TiTaNbIr [No. 216] (-0.5% (001) biaxial strain) was studied in WC, where its volume equals 15.8 Å³ per atom.
Within PBEsol+D3(BJ), bismuth oxyfluoride [No. 166] is found to have a volume of 15.1 Å³ per atom. In experiments on BiOF (P4/nmm), the volume is 14.66 Å³/atom (diffraction).
VFe2 [No. 139] was studied in revTPSS (remark: doubtful), where its density of states within about 0.2 eV of the Fermi level equals 0.573 states/eV per atom, its mean Fermi velocity equals 3.956 10⁵ m/s, its spin polarisation near the Fermi level equals 3.43 % and its largest spin moment on one atom equals 2.067 μB.
TaZr3CN3 [No. 99] was studied in DFT (LDA) (remark: doubtful: it includes the strain energy of another functional's geometry), where its formation energy equals -1.68 eV per atom.
SrAsH [No. 11] (+1.6% (010) biaxial strain) was studied in DFT (r2SCAN), where its lowest optical phonon at the zone centre (negative if imaginary) equals 62.23 cm⁻¹.
RhSn2 [Fm-3m] was studied in vdW-DF-cx (remark: without LO-TO splitting), where its highest zone-center phonon equals 163 cm⁻¹.
Within EAM (force field), CoPt3Al4 [No. 146] (under 4.5 GPa) is found to have a volume of 14.4 Å³ per atom.
CaZn2P2 [P-3m1] was studied in optB88-vdW, where its computed smallest direct gap equals 0.947 eV.
cesium tin chloride [No. 62] was studied in DFT (r2SCAN), where its highest zone-centre vibration of the computed cell equals 279.4 cm⁻¹.
Ag4SiGeS6 [No. 8] was studied in DFT (r2SCAN), where its highest zone-centre vibration of the computed cell equals 567.9 cm⁻¹.
SbTaO4 [No. 88] was studied in MACE-MPA-0+D3(BJ) (machine-learned potential) (remark: without LO-TO splitting), where its highest zone-center phonon equals 744 cm⁻¹.
AsOF [No. 33] (ε = +3% along [001], all other strain components zero) was studied in DFT (LDA) (remark: doubtful: it relaxed to a cell whose proportions differ from the given one's by over 8%), where its uniaxial stress, positive in tension equals 0.730 GPa.
Sn2AsI [No. 166] (keeping the Pb2AsI lattice) was studied in PET-OMAD-S (machine-learned potential) (remark: without LO-TO splitting), where its highest zone-center phonon equals 113 cm⁻¹.
Within DFT (r2SCAN), CoCr2SnO6 [No. 146] is found to have a computed band gap of 1.73 eV.
Fr2Ga2Bi2O [C2/m] was studied in hybrid DFT (HSE06), where its formation energy equals -0.66 eV per atom.
InSn [No. 123] (+2% axial strain in the [100] direction) was studied in optPBE-vdW (remark: doubtful: the k-mesh, or the interpolation on it, may be too coarse), where its volume equals 28.8 Å³ per atom.
Within r2SCAN+D3(BJ), AuAlSe2 [No. 49] is found to have a formation energy of -0.63 eV per atom.
Within DFT (r2SCAN), RhNiAl2 [Pmma] is found to have a volume of 12.6 Å³ per atom.
Sr2SeS [No. 123] was studied in DFT (PBEsol), where its mean lattice thermal conductivity at 300 K equals 8.127 W/(m K), its lattice thermal conductivity across the c axis at 300 K equals 8.307 W/(m K), its lattice thermal conductivity along the c axis at 300 K equals 7.769 W/(m K) and its mean lattice thermal conductivity at 300 K with a single isotope of each element equals 8.294 W/(m K).
Within DFT (PBEsol), YZrZn2 [No. 38] is found to have a formation energy of -0.22 eV per atom.
Within MACE-MPA-0 (machine-learned potential), MgAgO2 [No. 65] is found to have a shear modulus (Hill average) of 41.70 GPa, a Young's modulus (Hill average) of 113.6 GPa, a Poisson's ratio (Hill average) of 0.362, a longitudinal speed of sound in a polycrystal of 5.677 km/s, a transverse speed of sound in a polycrystal of 2.638 km/s and an elastic Debye temperature of 393.3 K.
CuLuSe2 [No. 156] (keeping the CuGaSe2 lattice) was studied in DFT (r2SCAN), where its mean distance to the nearest neighbour equals 2.463 Å and its mean distance from the Lu site to its 4 nearest neighbours equals 2.599 Å.
Tl4IrO4 [No. 12] was studied in TASK, where its largest spin moment on one atom equals 1.783 μB.
SnMoTe4 [No. 59] was studied in DFT (r2SCAN), where its density of states within about 0.4 eV of the Fermi level equals 0.544 states/eV per atom.
Within DFT (r2SCAN), MgTa2Ti [No. 123] is found to have a lowest optical phonon at the zone centre (negative if imaginary) of 66.18 cm⁻¹.
K2TlInO4 [No. 10] was studied in DD-RSH-CAM+SOC, where its computed band gap equals 3.70 eV.
Within DFT (PBEsol), Rb2CsKAg4Se4 [No. 12] (keeping the Rb2CsKAg4Te4 lattice) (remark: without LO-TO splitting) is found to have a highest zone-center phonon of 129 cm⁻¹.
Sr5MgS6 [C2/m] (-1.2% uniaxial strain along [010]) was studied in PET-OMat-S (machine-learned potential), where its energy relative to the unstrained cell equals 0.862 meV/atom and its uniaxial stress, positive in tension equals -0.883 GPa.
RbVOBr3Cl [No. 1] was studied in hybrid DFT (HSE06), where its transverse speed of sound in a polycrystal equals 0.964 km/s and its elastic Debye temperature equals 100.5 K.
Pb2LaNbO6 [No. 87] was studied in DFT (PBEsol), where its formation energy equals -2.25 eV per atom.
Within DFT (r2SCAN), Ag2CdGeS2Se2 [No. 42] is found to have a density of 5.242 g/cm³, a mean distance to the nearest neighbour of 2.392 Å, a lattice constant a of 8.023 Å, a lattice constant b of 8.248 Å, a lattice constant c of 11.93 Å and a mean distance from the Ge site to its 4 nearest neighbours of 2.311 Å.
Within DFT (PBEsol), Ta2CrIr [P4/mmm] is found to have a volume of 15.1 Å³ per atom.